Computed values

compound & space group & case & method & remark & result & observed \\
\hline
YbMn$_2$Sn$_2$ intermetallic & I4/mmm, No. 139 & - & MACE-MPA-0 (machine-learned potential) & not the ground state & lowest optical phonon frequency at Γ (imaginary shown as negative) 59.98 1/cm & - \\
HfWZr2Si4 & Pmm2 & on the lattice of HfWTi2Si4 & r²SCAN & - & electronic DOS in a window of about ±0.2 eV centered on the Fermi energy 0.470 states/eV per atom & - \\
Hg$_9$Li intermetallic & Pmmm, No. 47 & - & HISS & - & calculated energy gap 0.0 eV & - \\
CaCu$_2$GeS$_2$Se$_2$ & C2, No. 5 & - & MACE-MPA-0 (machine-learned potential) & - & bulk modulus B 47 GPa & - \\
In4AlN3As2 & Cm & +2% uniaxial strain along [010] & TM & - & electronic DOS in a window of about ±0.2 eV centered on the Fermi energy 0.061 states/eV per atom & - \\
ZnMg$_3$Se$_3$Te & Pmm2, No. 25 & at the lattice parameters of Cd$_3$ZnSe$_3$Te & HSE & - & calculated direct band gap 2.448 eV & - \\
CsSrP (cesium strontium phosphide) & P4/nmm, No. 129 & - & HSE & - & calculated energy gap 1.9 eV & - \\
NiFe & P42/mmc & started as Pmmm & HSE & - & calculated energy gap 0.0 eV & - \\
Hg$_2$SiTe$_4$ & I$\bar{4}$2m, No. 121 & - & HSE & - & volume 35 Å³/atom & - \\
aluminum niobate & P2$_1$2$_1$2, No. 18 & biaxial ε$_∥$ = +1%, (100) plane & HSE & - & calculated energy gap 3.8 eV & - \\
SrMgSb (strontium magnesium antimonide) & I4/mmm, No. 139 & - & PET-MAD-S 1.6 (machine-learned potential) & - & lowest optical phonon frequency at Γ (imaginary shown as negative) 65.17 1/cm & - \\
Sn$_3$S (tin sulfide) & Pmm2, No. 25 & biaxial ε$_∥$ = +2%, (001) plane & HSE & - & calculated energy gap 0.0 eV & - \\
D03-ordered triiron aluminide & - & uniaxial strain ε = -0.75% along [110] & LDA & - & calculated energy gap 0.0 eV & unstrained Fe3Al (Fm-3m): band gap = 0 eV (metallic, no gap) \\
Ba3PbS4 & P4/mmm & - & BEEF-vdW & - & m$_e$* 0.27 m_e & - \\
Sn$_5$SSe$_3$Te & R3m, No. 160 & - & PET-OMat-S (machine-learned potential) & - & bulk modulus B 33 GPa & - \\
VPt2 & I41/amd & - & MACE-MPA-0 (machine-learned potential) & - & E$_f$ -0.5 eV/atom & VPt2 (Immm): formation enthalpy = -111.6 kJ/mol, or -0.3856 eV/atom (direct synthesis calorimetry at 1473 K) \\
epsilon-tellurium tetraiodide & - & biaxial ε$_∥$ = +1.2%, (001) plane & LDA & - & calculated direct band gap 1.558 eV & - \\
W$_3$Ir intermetallic & Pm$\bar{3}$n, No. 223 & - & MACE-MPA-0 (machine-learned potential) & - & longitudinal wave speed c$_L$ in a polycrystal 5.246 km/s; polycrystalline transverse sound velocity 2.394 km/s; Debye temperature from elastic constants 323.7 K & - \\
NbAgCu$_4$ intermetallic & F$\bar{4}$3m, No. 216 & - & PET-OMat-S (machine-learned potential) & - & longitudinal wave speed c$_L$ in a polycrystal 4.988 km/s; polycrystalline transverse sound velocity 2.609 km/s; Debye temperature from elastic constants 363.8 K & - \\
Co$_4$Si (cobalt silicide) & I4/m, No. 87 & spin-unpolarized & WC & - & electronic DOS in a window of about ±0.4 eV centered on the Fermi energy 1.528 states/eV per atom & - \\
Pt2Ge3 & P63/mmc & on the lattice of Pt2Si3 & WC & - & electronic DOS in a window of about ±0.2 eV centered on the Fermi energy 0.324 states/eV per atom & - \\
GaAl$_5$Sb$_5$As & P1, No. 1 & - & PET-OMAD-S+D3(BJ) (machine-learned potential) & - & lowest optical phonon frequency at Γ (imaginary shown as negative) 56.08 1/cm & - \\
MgMoF6 & P-31c & +1.6% biaxial strain in the (0001) plane & GGA-PBEsol & - & volume 13 Å³/atom & - \\
C$_6$H$_{10}$Br$_2$N$_2$Pt & P2$_1$/c, No. 14 & at a pressure of 4 GPa & HSE06+D3 & - & calculated direct band gap 3.564 eV & - \\
Mn$_5$Fe$_4$Pd intermetallic & P4/mmm, No. 123 & - & PBEsol+SOC & - & electronic DOS in a window of about ±0.2 eV centered on the Fermi energy 1.096 states/eV per atom; largest single-site spin moment (m$_{max}$) 3.066 Bohr magnetons; largest magnitude of the atomic orbital moment μ$_L$ 0.036 Bohr magnetons & - \\
W$_2$Nb$_2$CN$_2$ & P1, No. 1 & - & GGA-PBEsol & - & electronic DOS in a window of about ±0.4 eV centered on the Fermi energy 0.353 states/eV per atom; energy relative to the ordered Imm2 structure -15.96 meV per atom & - \\
CdHfF6 & R-3 & - & r²SCAN & - & calculated energy gap 6.7 eV & - \\
ScSe3 & Cmcm & - & r²SCAN+D3(BJ) & - & longest Sc–X distance (X = first-shell neighbor) 2.953 Å & - \\
Au$_3$InSb$_2$ (gold indium antimonide) & Cmcm, No. 63 & uniaxial strain ε = +2% along [100] & CHGNet 0.3.0 (machine-learned potential) & - & volume 24 Å³/atom & - \\
CrMnPt$_6$ intermetallic & P4/mmm, No. 123 & - & rMS-RPBEl & - & net magnetic moment μ 0.9 μ_B/atom & - \\
Ba3EuTi4O10 & I4/mmm & - & GGA-PBEsol & - & elastic stiffness c13 73.13 GPa; elastic stiffness c33 164.0 GPa; elastic stiffness c44 67.37 GPa; largest single-site spin moment (m$_{max}$) 6.717 Bohr magnetons; Voigt-Reuss-Hill Poisson ratio ν$_{VRH}$ 0.265; longitudinal wave speed c$_L$ in a polycrystal 6.183 km/s & - \\
HfPtCuIn intermetallic & P4/nmm, No. 129 & - & r²SCAN & - & density 12.90 g cm⁻³; average nearest-neighbor distance 2.771 Å & - \\